First-principles data

When Si4Ge3C (P-43m, cubic) is calculated with GGA-PBEsol, the average volume per atom is 17.9 Å³ per atom.
We ran LDA on alpha-lithium oxide (at 8 GPa) and found that its calculated band gap is 5.11 eV. Experiment gives Li2O (Fm-3m) at ambient pressure a band gap of 8.0 eV (single crystal).
When CrB-type LaGa (Cmcm) is calculated with r²SCAN, the mean density of states in a window of roughly ±0.2 eV centred on EF is 0.708 states/eV per atom and the mean Fermi velocity ⟨vF⟩ is 2.327 10⁵ m/s.
When B1 calcium telluride (-3% biaxial strain in the (111) plane, other dimensions held) is calculated with GW (G₀W₀@PBE), the calculated lowest direct band-gap energy E_dir is 3.695 eV.
When BN (boron nitride) (P-6m2, hexagonal) (-4.5% biaxial strain in the (0001) plane, other dimensions held) is calculated with LDA, the calculated lowest direct band-gap energy E_dir is 4.550 eV. Experimentally, BN (hexagonal (layered), P63/mmc) has a smallest direct gap of 6.42 eV (film, 300 K, photocurrent excitation spectroscopy).
We ran GGA-PBEsol on defect chalcopyrite cadmium gallium selenide (I-4, tetragonal) and found that its elastic stiffness coefficient c33 is 53.94 GPa, its elastic stiffness coefficient c44 is 30.20 GPa, its Poisson's ratio (Hill) is 0.265, its isotropic aggregate VP is 3.452 km/s, its transverse acoustic velocity vT in polycrystalline form is 1.952 km/s and its Debye temperature from elastic constants is 220.3 K.
We ran GGA-PBEsol on AlB2-type NbB2 (P6/mmm) and found that its elastic stiffness coefficient c33 is 466.4 GPa, its elastic stiffness coefficient c44 is 236.2 GPa, its Poisson's ratio (Hill) is 0.208, its isotropic aggregate VP is 9.249 km/s, its transverse acoustic velocity vT in polycrystalline form is 5.616 km/s and its Debye temperature from elastic constants is 885.2 K. Experimentally, NbB2 (P6/mmm) has a Debye temperature of 846 K (polycrystal, calorimetric, low-temperature specific heat).
When La4P3Te (Pm-3m, cubic) is calculated with GGA-PBEsol, the bulk elastic modulus is 75 GPa.
When SrHgO2 (R-3m, rhombohedral) is calculated with vdW-DF-C09, the average volume per atom is 19.5 Å³ per atom. Experiment gives SrHgO2 (P3221) a volume of 20.14 Å³/atom (diffraction).
When AlBNAs (R3m, rhombohedral) (-3% uniaxial strain along [0001], other dimensions held) is calculated with SCAN, the E(ε) − E(0) is 13.93 meV atom⁻¹ and the tension-positive uniaxial stress is -12.15 GPa.
When HfSiC2 (P3m1, trigonal) (+1.6% biaxial strain in the (0001) plane) is calculated with optB88-vdW, the electron effective mass is 0.34 m_e.
We ran GGA-PBEsol on LiBaSb (P6_3/mmc, hexagonal) (remark: without LO-TO splitting) and found that its highest Γ-point phonon frequency is 334 cm⁻¹.
When NaLi2Co3O6 (C2/m, monoclinic) is calculated with GGA-PBE (remark: doubtful), the direction-averaged hole mass mh (harmonic mean) is 4.909 m_e.
We ran PBE0@PBE on ordered Al0.25In0.75N (P-43m, cubic) and found that its calculated band gap is 2.13 eV.
When TiAg2Al (P4mm, tetragonal) is calculated with GGA-PBEsol, the formation energy from the elements is -0.17 eV atom⁻¹.
We ran HSE on calcite-type scandium borate (R-3c, rhombohedral) (at 4.5 GPa) and found that its calculated band gap is 6.47 eV.
We ran PET-OMAD-S (machine-learned potential) on HfGeO4 (I41/a) and found that its Hill-averaged shear modulus GH is 94.84 GPa, its isotropic Young's modulus in the Voigt–Reuss–Hill (VRH) scheme is 249.9 GPa, its elastic stiffness coefficient c11 is 419.1 GPa, its elastic stiffness coefficient c12 is 176.3 GPa, its elastic stiffness coefficient c13 is 138.0 GPa and its elastic stiffness coefficient c33 is 334.3 GPa.
When rock-salt scandium nitride (Fm-3m, cubic) (+0.75% biaxial strain in the (001) plane) is calculated with GGA-PBEsol (remark: without LO-TO splitting), the highest Γ-point phonon frequency is 319 cm⁻¹. Experimentally, ScN (Fm-3m) has a highest zone-centre phonon of 340.7 cm⁻¹ (film, spectroscopic ellipsometry).
When LuAsO3 (R-3c) is calculated with SevenNet-l3i5 (machine-learned potential), the formation energy from the elements is -2.11 eV atom⁻¹.
We ran PET-OMAD-S (machine-learned potential) on IrAsSe (P2_13, cubic) and found that its bulk elastic modulus is 155 GPa.
We ran GGA-PBEsol on SnSi (F-43m) (remark: doubtful) and found that its average linear thermal expansion coefficient at 300 K is 4.437 ppm/°C.
When BaCO3 (barium carbonate) (R3m, rhombohedral) (+1.5% uniaxial strain along [0001]) is calculated with GGA-PBEsol, the transverse acoustic velocity vT in polycrystalline form is 2.331 km/s and the Debye temperature from elastic constants is 314.8 K.
When ZrC (Fm-3m) (on the lattice of TiC) is calculated with AM05, the mean density of states in a window of roughly ±0.2 eV centred on EF is 0.125 states/eV per atom.
We ran GGA-PBEsol on Zr (zirconium) (Fm-3m, cubic) and found that its isotropic aggregate VP is 4.541 km/s, its transverse acoustic velocity vT in polycrystalline form is 2.214 km/s and its Debye temperature from elastic constants is 263.4 K. In the lab, Zr (P63/mmc) shows a transverse speed of sound of 2.25 km/s (polycrystal, 293 K). In the lab, Zr (hexagonal, P63/mmc) shows a longitudinal speed of sound of 4650 m/s (298 K). In the lab, Zr (phase not stated) shows a Debye temperature of 290 K (calorimetric, from low-temperature specific heat, critically selected value).